Calculated properties

Q: What does r²SCAN give for substitutional As on the Se site in antifluorite Li2Se (1 in every 16 substituted)?
A: The lattice parameter a is 5.980 angstrom and the change in average atomic volume is 0.509 %.

Q: What does r²SCAN give for Hg substituting for Ga (site 2 of 4) in Ga4Al2As5N (Pm) (1 in 8)?
A: The lattice parameter a is 6.689 angstrom, the length of lattice vector b is 3.858 angstrom, the c is 9.586 angstrom, the average distance from the dopant site to its 4 nearest neighbors is 2.553 angstrom and the change in average atomic volume is 1.515 %.

Task: estimate the GGA-PBE result for substitutional Sb on the Si site (site 2 of 3) in V2Si3C5 (P3m1, trigonal) (1 in every 12 substituted).
Answer: lattice parameter a 3.136 angstrom, c 13.11 angstrom, average distance from the dopant site to its 4 nearest neighbors 2.090 angstrom and change in average atomic volume 2.179 %

Q: What does GGA-PBEsol give for ordered NiGe0.25Si0.75 (Amm2, orthorhombic)?
A: The lattice parameter a is 3.284 angstrom, the length of lattice vector b is 6.049 angstrom, the c is 9.419 angstrom, the density is 6.952 g cm⁻³, the ⟨d_NN⟩ is 2.335 angstrom and the mean Ni–neighbor distance (6 nearest neighbors) is 2.381 angstrom.

Task: estimate the GGA-PBEsol result for Ru2IrNi2Al5 (P4mm, tetragonal).
Answer: lattice parameter a 2.968 angstrom, c 14.38 angstrom, density 8.480 g cm⁻³, ⟨d_NN⟩ 2.520 angstrom and minimum distance between any two atoms 2.478 angstrom

Q: What does GGA-PBEsol give for P substituting for S in CoSbS (P213) (1 in 16)?
A: The lattice parameter a is 5.755 angstrom, the average distance from the dopant site to its 4 nearest neighbors is 2.341 angstrom and the change in average atomic volume is -0.083 %.

Task: estimate the r²SCAN result for YPtSb (F-43m).
Answer: lattice parameter a 6.585 angstrom, density 9.439 g cm⁻³, ⟨d_NN⟩ 2.851 angstrom and minimum distance between any two atoms 2.851 angstrom
Experiment gives it a = 6.516 Å (diffraction).

Task: estimate the r²SCAN result for ordered In0.75Ga0.25As (R3m, rhombohedral).
Answer: lattice parameter a 4.246 angstrom and c 41.62 angstrom

Q: What does PBE+D3(BJ) give for As2Te3 (C2/m)?
A: The lattice parameter a is 14.07 angstrom, the length of lattice vector b is 4.032 angstrom and the c is 9.734 angstrom.
In the lab, it shows a = 14.4 Å (300 K, on the paper's own axes).

Task: estimate the GGA-PBEsol result for substitutional Br on the Se site (site 2 of 2) in Pt4TeS3Se4 (P3m1, trigonal) (1 in every 12 substituted).
Answer: lattice parameter a 7.430 angstrom, c 5.036 angstrom, average distance from the dopant site to its 3 nearest neighbors 2.663 angstrom and change in average atomic volume 1.102 %

Q: What does GGA-PBEsol give for an isolated sheet of BiSbTe3?
A: The lattice parameter a is 4.281 angstrom, the length of lattice vector b is 7.427 angstrom and the geometric thickness (center to center of the outermost atoms) is 7.431 angstrom.

Q: What does GGA-PBEsol give for substitutional Sb on the Si site in MnP-type PdSi (Pnma, orthorhombic) (1 in every 16 substituted)?
A: The lattice parameter a is 5.623 angstrom, the length of lattice vector b is 3.455 angstrom, the c is 6.122 angstrom, the average distance from the dopant site to its 8 nearest neighbors is 2.706 angstrom and the change in average atomic volume is 2.350 %.

Task: estimate the GGA-PBEsol result for substitutional Cu on the Co site in RuCoPtNi (P4mm, tetragonal) (x_Cu = 12.5%).
Answer: lattice parameter a 2.626 angstrom, c 7.152 angstrom, average distance from the dopant site to its 12 nearest neighbors 2.607 angstrom and change in average atomic volume 0.274 %

Task: estimate the GGA-PBEsol result for ordered Ge0.25Si0.75 (P2/m, monoclinic).
Answer: lattice parameter a 6.397 angstrom, length of lattice vector b 3.872 angstrom and c 6.697 angstrom

Q: What does GGA-PBEsol give for CoCdAs (P4/nmm, tetragonal)?
A: The lattice parameter a is 4.025 angstrom, the c is 5.963 angstrom, the density is 8.465 g cm⁻³, the ⟨d_NN⟩ is 2.504 angstrom and the minimum distance between any two atoms is 2.398 angstrom.

Q: What does PBE+D3(BJ) give for ZrSnSSe3 (Cm, monoclinic)?
A: The lattice parameter a is 13.72 angstrom, the length of lattice vector b is 3.752 angstrom, the c is 13.04 angstrom, the density is 5.409 g cm⁻³, the ⟨d_NN⟩ is 2.635 angstrom and the lattice angle β of the conventional cell is 118.8 deg.

Q: What does GGA-PBEsol give for PbSnSSe (R3m, rhombohedral)?
A: The lattice parameter a is 4.179 angstrom, the c is 20.48 angstrom, the density is 7.027 g cm⁻³, the ⟨d_NN⟩ is 2.919 angstrom and the mean Se–neighbor distance (6 nearest neighbors) is 2.997 angstrom.

Task: estimate the GGA-PBEsol result for CuZnO2 (Pmma, orthorhombic).
Answer: lattice parameter a 5.485 angstrom, length of lattice vector b 5.498 angstrom, c 3.378 angstrom, density 5.247 g cm⁻³, ⟨d_NN⟩ 1.948 angstrom and minimum distance between any two atoms 1.937 angstrom

Q: What does GGA-PBE give for substitutional Al on the Si site (site 1 of 3) in SiO2 (C2, monoclinic) (1 in every 8 substituted)?
A: The lattice parameter a is 7.766 angstrom, the length of lattice vector b is 12.11 angstrom, the c is 4.978 angstrom, the average distance from the dopant site to its 4 nearest neighbors is 1.752 angstrom and the change in average atomic volume is 2.514 %.

Q: What does GGA-PBEsol give for substitutional Pd on the Ag site (site 2 of 3) in ordered Mg0.2Cd0.8Ag (P4/mmm, tetragonal) (x_Pd = 10%)?
A: The lattice parameter a is 3.307 angstrom, the c is 16.34 angstrom, the average distance from the dopant site to its 14 nearest neighbors is 3.023 angstrom and the change in average atomic volume is -0.956 %.

Q: What does rev-vdW-DF2 give for SnGeSe2 (P21/m)?
A: The lattice parameter a is 4.415 angstrom, the length of lattice vector b is 4.053 angstrom, the c is 11.43 angstrom, the density is 5.674 g cm⁻³, the ⟨d_NN⟩ is 2.652 angstrom and the lattice angle β of the conventional cell is 90.75 deg.

Q: What does GGA-PBE give for ScInO3 (P6_3/mmc, hexagonal)?
A: The lattice parameter a is 3.460 angstrom and the c is 12.71 angstrom.

Task: estimate the GGA-PBEsol result for Ru2Al3 (I4/mmm).
Answer: lattice parameter a 3.073 angstrom, c 14.24 angstrom, density 6.989 g cm⁻³, ⟨d_NN⟩ 2.537 angstrom and minimum distance between any two atoms 2.510 angstrom

Q: What does GGA-PBE give for AgInTe2 (R3m, rhombohedral)?
A: The lattice parameter a is 4.662 angstrom and the c is 22.45 angstrom.